Simulation summary

compound; symmetry; case; functional; result; measured
Ag3 Sb1; Pmmn, orthorhombic; -; r2SCAN; ΔE_f 0.05 eV per atom; formation enthalpy = 1.13 kJ/mol (powder, EMF of galvanic cells)
4H-SiC, doped with 10^20.1 cm⁻³ Al, grown at 1800 °C with anion share 0.8; -; -; VASP (PBEsol); "base-10 logarithm of the hole concentration per cm³ 19.57; log10 of the compensating charge density in e/cm³ 15.99; μ − μ_sat -0.204 eV"; -
Bi1 O8 V2 Y1; I-4m2, tetragonal; -; r2SCAN; ΔE_f -2.70 eV per atom; -
BaPdAs; P63/mmc; (10-12) surface; r2SCAN+rVV10; E_surf 0.85 J m-2; -